Simulation summary

Q: What does r2SCAN meta-GGA give for YNbO4 in F-43m?
A: The volume is 32.1 Å³ per atom.
When YNbO4 (C2/c) is measured, the volume is 12.36 Å³/atom (diffraction).

Task: estimate the rVV10 result for NbMoSe₃Te in P3m1 ((0001) in-plane biaxial strain of -3%).
Answer: volume 22.3 Å³ per atom

Q: What does AM05 give for RbAgSe in P4/nmm?
A: The volume is 28.0 Å³ per atom.

Task: estimate the optB88-vdW result for CuCdAlS₃ in Cm ((001) in-plane biaxial strain of -1%).
Answer: volume 21.1 Å³ per atom

Task: estimate the DFT (PBEsol) result for Co3CuN in Pm-3m.
Answer: volume 10.0 Å³ per atom

Q: What does DFT (PBEsol) give for CsKH₂S₂ in Pm ((100) in-plane biaxial strain of +2%)?
A: The volume is 26.8 Å³ per atom.

Task: estimate the HSE06+D3 result for Mg₂Al₂Te₄Se in P-3m1.
Answer: volume 28.4 Å³ per atom

Q: What does DFT (PBEsol) give for PtGe in Imm2?
A: The volume is 18.7 Å³ per atom.
Measurements on PtGe (Pnma) find a volume of 16.08 Å³/atom (diffraction).

Task: estimate the optB88-vdW result for Ni₃ZnC in Pm-3m.
Answer: volume 10.7 Å³ per atom

Task: estimate the r2SCAN meta-GGA result for ZrSb₂ in P4/nmm.
Answer: volume 24.6 Å³ per atom
In experiments on ZrSb2 (Pnnm), the volume is 24.13 Å³/atom (diffraction).

Q: What does HSE06+D3(BJ) give for Sb₂S₂Se in R3m?
A: The volume is 23.6 Å³ per atom.

Task: estimate the PET-MAD-S 1.6 (machine-learned potential) result for AlB₂P₃ in P3m1 (P = 7.5 GPa).
Answer: volume 13.5 Å³ per atom

Q: What does LAK give for SrScAs in P4/nmm?
A: The volume is 30.4 Å³ per atom.

Task: estimate the r2SCAN+D3(BJ)-ATM result for Hf₂ZnN in R-3m.
Answer: volume 15.2 Å³ per atom

Task: estimate the PET-MAD-S 1.6 (machine-learned potential) result for cubic MgTi₂O₄.
Answer: volume 10.8 Å³ per atom

Q: What does DFT (PBEsol) give for Ca₂FeCo₃Si₂P₂ in C2 ((001) in-plane biaxial strain of +1.2%)?
A: The volume is 14.2 Å³ per atom.

Task: estimate the MACE-MPA-0 (machine-learned potential) result for Ta₂RuAl₃ in P6₃/mmc.
Answer: volume 15.5 Å³ per atom

Q: What does OFR2 give for Sc₄Se₃O₄ in Amm2?
A: The volume is 15.1 Å³ per atom.

Task: estimate the r2SCAN meta-GGA result for Heusler ZrPd₂Al in Fm-3m ((001) in-plane biaxial strain of +1%).
Answer: volume 16.6 Å³ per atom

Q: What does HSE06 hybrid DFT give for RbBrF2 in P63/mmc (-1% biaxial strain in the (0001) plane)?
A: The volume is 27.7 Å³ per atom.

Q: What does SevenNet-0 (machine-learned potential) give for NbRu₃ in I4/mmm?
A: The volume is 15.0 Å³ per atom.

Q: What does DFT (PBEsol) give for NiAs-type IrSn in P6₃/mmc (P = 1.5 GPa)?
A: The volume is 19.0 Å³ per atom.
As measured, IrSn (P63/mmc) at ambient pressure has a volume of 19.05 Å³/atom (diffraction).

Q: What does r2SCAN meta-GGA give for V₂Ir₃Al in P4/mmm?
A: The volume is 13.6 Å³ per atom.

Q: What does mBEEF give for foordite SnNb₂O₆?
A: The volume is 13.2 Å³ per atom.
Experiment gives it a volume of 12.87 Å³/atom (diffraction).